IrAg₂Br₆ in R3̄ was studied in r²SCAN+D3(BJ), where its ΔE_f equals -0.6 eV atom⁻¹.

cubic Laves phase Co₂Nb was studied in PBEsol, where its V/N equals 12 Å3/atom. Experimentally, it has a volume of 12.95 Å³/atom (diffraction).

Within LAK, Ru₄Ti₃ in I4/mmm (remark: doubtful: it includes the strain energy of another functional's geometry) is found to have a ΔE_f of -0.3 eV atom⁻¹.

Within PBEsol, Nb4VCu5 in P4/mmm is found to have a V/N of 14 Å3/atom.

Within MS0, Al₄Cu₂Ag in Cmmm (using the RhCu₂Al₄ cell parameters) is found to have a calculated band gap of 0.0 eV.

Within r2SCAN, Ga₃Ti₅ in Cmmm is found to have a V/N of 16 Å3/atom. As measured, Ga3Ti5 (P63/mcm) has a volume of 16.55 Å³/atom (diffraction).

AlZn₂LiSe₄ in I4̄ was studied in r2SCAN, where its shear modulus (VRH average) equals 25.29 GPa, its polycrystalline Young's modulus (Hill) equals 65.58 GPa, its C11 equals 74.66 GPa, its C12 equals 43.81 GPa and its C13 equals 42.67 GPa.

Sr₃Al₃Ge₂TaO₁₄ in P321 was studied in r²SCAN-L, where its effective mass of electrons equals 0.49 mₑ.

Within HSE06, CuTeBiSe in R3m (remark: doubtful: two programs disagree under PBEsol) is found to have a calculated band gap of 1.1 eV.

Within r2SCAN, AlCu₄Ti₅ in P4/mmm is found to have a B_0 of 129 GPa.

Within AM05, TiAg in P4/mmm is found to have a D(E) averaged from about 0.4 eV below to about 0.4 eV above E_F of 1.237 states/eV per atom.

Within PBEsol, CoV₅Si₂ in P4̄m2 (uniaxial [110] strain of +2.4%) is found to have a calculated band gap of 0.0 eV.

Within HSE12s, Al₅Cu₂NiIr₂ in Cm is found to have a D(E) averaged from about 0.2 eV below to about 0.2 eV above E_F of 0.325 states/eV per atom.

Within PET-OMat-S (machine-learned potential), Ag4CuIn3 in P2/m is found to have a shear modulus (VRH average) of 8.72 GPa, a polycrystalline Young's modulus (Hill) of 25.05 GPa, a Poisson's ratio (Voigt–Reuss–Hill average) of 0.436, a longitudinal sound speed in the polycrystalline material of 2.917 km s⁻¹, a transverse acoustic velocity v_T in polycrystalline form of 0.985 km s⁻¹ and a θ_D from elastic constants of 124.2 K.

Ag2AuSn in P3m1 was studied in LDA, where its D(E) averaged from about 0.2 eV below to about 0.2 eV above E_F equals 0.313 states/eV per atom.

Within HSE06, InCs₂Br₅ in P4/mmm is found to have a ΔE_f of -1.5 eV atom⁻¹.

Within r2SCAN, CoAuNa₂O₄ in Pm (pressurized to 4 GPa) is found to have a magnetization M of 0.0 μB per atom.

Within r2SCAN, GaAgBa₄O₆ in Cmcm (pressurized to 20 GPa) is found to have an orientationally averaged effective hole mass (harmonic average) of 1.263 mₑ.

SnAg₃Te₄ in Pmn2₁ was studied in r2SCAN, where its V/N equals 33 Å3/atom.

B19 IrW in Pmma was studied in HSE06, where its calculated band gap equals 0.0 eV.

Within PBEsol, Co₄Hf₅Ge in P4/mmm (remark: without LO-TO splitting) is found to have a maximum zone-center phonon frequency (no LO-TO splitting) of 192 cm^-1.

Within HSE06, ordered Sn₀.₇₅Si₀.₇₅Ge₀.₅C in P3m1 (pressurized to 1 GPa) is found to have a D(E) averaged from about 0.4 eV below to about 0.4 eV above E_F of 0.110 states/eV per atom.

Within GFN1-xTB (tight binding), Sn in P6₃/mmc is found to have a C44 of 17.01 GPa, a Poisson's ratio (Voigt–Reuss–Hill average) of 0.354, an estimated Vickers hardness (empirical correlation) of 2.840 GPa, a longitudinal sound speed in the polycrystalline material of 3.817 km s⁻¹, a transverse acoustic velocity v_T in polycrystalline form of 1.814 km s⁻¹ and a θ_D from elastic constants of 186.6 K. As measured, Sn (I41/amd) has a Poisson's ratio of 0.33 (293 K, annealed), a longitudinal speed of sound of 3.32 km/s (298 K) and a transverse speed of sound of 1600 m/s (298 K, approximate typical value). As measured, Sn (body-centred tetragonal, I41/amd) has a Knoop hardness of 7 kgf/mm². As measured, Sn (phase not stated) has a Debye temperature of 195 K (calorimetric, low-temperature limit).

RhCs₂Cl₅ in P4/mmm was studied in r2SCAN, where its magnetization M equals 0.0 μB per atom.

Within HLE17, HfSn₃S₃Se₅ in P3m1 ((0001) plane strained biaxially by +2%, remaining dimensions unchanged) is found to have a 50th-percentile optical transition energy of 4.523 eV.

Within r2SCAN, Pr₂O₂Se in P3̄m1 is found to have a V/N of 19 Å3/atom. Measurements on it find a volume of 19.57 Å³/atom (diffraction).

Pt₃AuY₂ in P4mm was studied in SevenNet-0 (machine-learned potential), where its B_0 equals 112 GPa.

Within PBEsol, GaInCdGeN₄ in I4̄ (-3% axial strain along [100] at fixed cross-section) is found to have a calculated min. direct gap of 0.750 eV.

Within r²SCAN+D3(BJ), C4H8N10O8 in P-1 is found to have a calculated min. direct gap of 2.916 eV.

Within HSE06+D3, C₁₀H₆Br₂N₄ in P1̄ is found to have a calculated min. direct gap of 2.563 eV.

ordered Mg₀.₄Zn₀.₆S₀.₄Se₀.₆ in Imm2 (biaxially strained by -1% in the (010) plane) was studied in vdW-DF2, where its effective mass of electrons equals 0.17 mₑ.

Sn₃CuAgAu₇ in Imm2 was studied in HSE06, where its D(E) averaged from about 0.4 eV below to about 0.4 eV above E_F equals 0.272 states/eV per atom.